| Crystal | Symmetry | System | Functional | Remark | Result | experimental value |
|---|---|---|---|---|---|---|
| hexagonal V₂S₃Se | P6̄m2, hexagonal | (0001) biaxial strain, ε = +1.5% | PBE+D3(BJ) | - | density of states within about 0.4 eV of the Fermi energy 0.482 states/eV per atom; spin polarization P close to the Fermi level -20.74 %; maximum local spin moment 0.780 μ_B; strain energy Es 4.491 meV per atom; direction-averaged in-plane stress σip (positive for tension) 2.990 GPa | - |
| monoclinic Pb₃ZrTi₂O₉ (lead zirconium titanium oxide) | Pm, monoclinic | +1.6% biaxial strain parallel to (010), zero out-of-plane strain | DFT (PBE) | - | strain energy Es 2.938 meV per atom; direction-averaged in-plane stress σip (positive for tension) 2.333 GPa | - |
| HT-LiCoO₂ | - | +3% biaxial strain parallel to (0001), zero out-of-plane strain | hybrid DFT (HSE06) | - | calculated Eg^dir 4.223 eV | - |
| monoclinic HfSn₃O₈ (hafnium tin oxide) | P2/m, monoclinic | - | CHGNet 0.3.0 (machine-learned potential) | - | volume 12.6 Å3/atom | - |
| α-cristobalite-like CO2 | P41212 | - | DFT (PBEsol) | - | directionally averaged hole effective mass (harmonic mean) 1.403 m_e | - |
| TiSiC2 | P3m1 | P3m1 order with 12% unlike pairs | DFT (PBEsol) | doubtful: it includes the strain energy of another functional's geometry | total energy with respect to the P3m1 configuration with 25% unlike-atom pairs -17.58 meV per atom | - |
| cubic perovskite KMnF3 | Pm-3m | - | SevenNet-0 (machine-learned potential) | - | bulk modulus B 55 GPa | bulk modulus = 64 GPa (cubic perovskite, 298 K, Murnaghan equation of state fit, X-ray diffraction under pressure) |
| Na9Ga4 | Cmcm | +1% biaxial strain in the (001) plane | DFT (r2SCAN) | - | unit cell dimension a 5.393 angstrom; unit cell dimension b 9.345 angstrom; c-axis lattice parameter 27.16 angstrom; ρ 2.357 g/cc; mean nearest-neighbour distance 2.893 angstrom; shortest Ga nearest-neighbour distance 2.388 angstrom | - |
| RuAl2 | I4/mmm | +1% biaxial strain in the (001) plane | MACE-MPA-0 (machine-learned potential) | without LO-TO splitting | highest-frequency Γ mode without LO–TO splitting 413 cm⁻¹ | - |
| hexagonal WMoS₄ (tungsten molybdenum sulfide) | P6̄m2, hexagonal | +2.4% [112̄0] uniaxial strain | PBE+D3(BJ) | - | lowest ω_opt(Γ) (< 0 if imaginary) 31.64 cm⁻¹; ε∞ (isotropic average) 12.32; polarization-averaged long-wavelength refractive index 3.510 | - |
| monoclinic Ge₃Si₃N₈ | Pm, monoclinic | (001) biaxial strain, ε = -0.75% | SCAN | - | average electron effective mass 0.36 m_e | - |
| hexagonal Al₂SeS | P6̄m2, hexagonal | P6̄m2 ordering, 0% unlike pairs | DFT (LDA) | doubtful: it includes the strain energy of another functional's geometry | total energy with respect to the P6̄m2 configuration with 33% unlike-atom pairs -0.117 meV per atom | - |
| hexagonal Cs₆CuAgO₂ (cesium copper silver oxide) | P6̄m2, hexagonal | - | DFT (PBEsol) | doubtful | directionally averaged hole effective mass (harmonic mean) 1.492 m_e | - |
| ferroelectric LiTaO₃ | - | (112̄0) biaxial strain, ε = -1.2% | PET-OMAD-S (machine-learned potential) | - | volume 10.3 Å3/atom | unstrained LiTaO3 (R3c): volume = 10.57 Å³/atom (293 K, diffraction) |
| monoclinic Li₂VGaO₄ (lithium vanadium gallium oxide) | P2/m, monoclinic | in the unit cell of Li₂VAlO₄ | DFT (PBE) | - | magnetization M 0.25 μB/atom | - |
| monoclinic HfZrO₄ (hafnium zirconium oxide) | Pc, monoclinic | -2% [010] uniaxial strain | AM05 | - | volume 11.0 Å3/atom | - |
| monoclinic GaAsP₂S₆ | P2₁, monoclinic | in the unit cell of GaAsP₂Se₆ | rev-vdW-DF2 | - | mean nearest-neighbour distance 2.149 angstrom; mean first-shell distance at the S site 2.144 angstrom | - |
| rhombohedral PbZnTe₂ (lead zinc telluride) | R3̄m, rhombohedral | pressure: 4 GPa | DFT (LDA) | - | density of states within about 0.2 eV of the Fermi energy 0.208 states/eV per atom; Fermi velocity averaged over the Fermi surface 6.729 10⁵ m/s | - |
| InBN2 | C2/m | - | DFT (LDA) | doubtful: the gap is so narrow that the bands may be inverted | average electron effective mass 0.24 m_e | - |
| monoclinic KFeTe₂ (potassium iron telluride) | C2/c, monoclinic | +3% biaxial strain parallel to (010), zero out-of-plane strain | DFT (PBE) | - | maximum local spin moment 2.980 μ_B; strain energy Es 7.024 meV per atom; direction-averaged in-plane stress σip (positive for tension) 1.023 GPa | - |
| cubic Al₃In intermetallic | Pm3̄m, cubic | (111) biaxial strain, ε = -0.75% | MACE-MPA-0 (machine-learned potential) | - | strain energy Es 0.454 meV per atom; direction-averaged in-plane stress σip (positive for tension) -0.535 GPa | - |
| tetragonal La₃Ti₂N₃O₄ | I4̄m2, tetragonal | (001) biaxial strain, ε = -4.5% | DFT (PBE) | doubtful | directionally averaged hole effective mass (harmonic mean) 0.759 m_e | - |
| In2Ga2AlSb5 | C222 | - | DFT (LDA) | doubtful: it includes the strain energy of another functional's geometry | energy relative to the C2 ordering 0.636 meV per atom | - |
| tetragonal MnFeCo₂Pt₂Ni₂ | P4/mmm, tetragonal | (001) biaxial strain, ε = -1.2% | DFT (PBE) | - | magnetization M 1.37 μB/atom | - |